Calculated properties

AuScPb2 (Fm-3m) was studied in PET-MAD-S 1.6 (machine-learned potential) (remark: without LO-TO splitting), where its ω$_{max}$(Γ) equals 105 cm⁻¹.
ZrTaAl$_{4}$ intermetallic (Imma, No. 74) was studied in MACE-MPA-0 (machine-learned potential) (remark: without LO-TO splitting), where its ω$_{max}$(Γ) equals 333 cm⁻¹.
Within PBE, GaSb3N4 (P-43m) (remark: without LO-TO splitting) is found to have an ω$_{max}$(Γ) of 427 cm⁻¹.
aluminum diboride (AlB$_{2}$) (P6/mmm, No. 191) (under biaxial strain of +1.5% in the (10-10) plane) was studied in PET-OMAD-S (machine-learned potential) (remark: without LO-TO splitting), where its ω$_{max}$(Γ) equals 944 cm⁻¹. Measurements on unstrained AlB2 (hexagonal AlB2-type, P6/mmm) find a highest zone-centre phonon of 980 cm⁻¹ (Raman scattering).